Calculated properties

formula	space group	system	theory	energy of formation [eV/atom]	experiment
tetragonal Be7HgMg8Te16	I-4	-	HSEsol	-0.7	-
orthorhombic Fe4Ba4O11	Amm2	-	r²SCAN	-2.3	-
triclinic LiNdSe2O8	P-1	-	r²SCAN	-1.7	-
monoclinic NbLaCaSrO6	Pc	-	r²SCAN	-3.4	-
monoclinic Ga2Se5	C2/m	-	r2SCAN+rVV10	-0.5	-
tetragonal Al7CuSr2	P4mm	-	r²SCAN	-0.3	-
tetragonal Zn11La	I41/amd	-	r²SCAN	-0.3	formation enthalpy -256.8 kJ/mol, or -0.2218 eV/atom (powder, 298 K, solution calorimetry in liquid tin)
orthorhombic GdSb2	Cmce	-	r2SCAN+rVV10	-0.9	-
triclinic Cr8O21	P-1	-	r²SCAN	-1.8	formation enthalpy -4743.6 kJ/mol (298 K)
tetragonal Be16Zn15PbSe32	I-4	-	B3LYP	-0.9	-
tetragonal MoNb2Si	P42/nbc	non-spin-polarized	r²SCAN	-0.4	-
monoclinic Nb4TiC4	C2	-	r²SCAN	-0.7	-
monoclinic HgSrS2	C2/m	-	HSEsol	-1.3	-
rhombohedral HfCaSb2	R-3m	-	r²SCAN	-0.9	-
trigonal Mo32OS63	P3m1	-	r2SCAN+rVV10	-1.0	-
Zr20Ru4Sb8F	Cm	no spin	r²SCAN	-0.8	-
monoclinic Ti2PbO6	C2/m	-	B3LYP	-2.5	-
tetragonal Sn4Be8MoSi3P16	I-4	-	r²SCAN	-0.3	-
orthorhombic PdNa2S2	Cmc21	-	r²SCAN	-1.0	-
tetragonal InScS3	I41/amd	-	HSE06+D3	-1.4	-
cubic RhBaAs	P213	-	r²SCAN	-1.0	-
double perovskite SnMgLa2O6	-	-	r2SCAN+rVV10	-3.1	-
tetragonal ZnRb2GeTe4	I-42m	-	HSE06+D3	-0.7	-
Ga4Al4SnSb6Te	F-43m	no spin	r2SCAN+rVV10	-0.2	-
monoclinic Mo15CrCa8O32	C2/m	-	r2SCAN+U	-2.4	-
cubic RuSi15C16	I-43m	-	r²SCAN	-0.2	-
orthorhombic CuPdY	Cmcm	-	r²SCAN	-0.6	-
orthorhombic Mo8Ga15TlO48	Fmm2	-	r²SCAN	-2.0	-
orthorhombic GaY3Te2	Immm	-	r2SCAN+rVV10	-1.3	-
BiCuO2	P21/m	-	vdW-DF3-opt2	-1.0	-
cubic Fe4ZrSc	F-43m	-	r²SCAN	-0.2	-
monoclinic Mn3Cu2O8	C2/m	-	r²SCAN	-1.6	-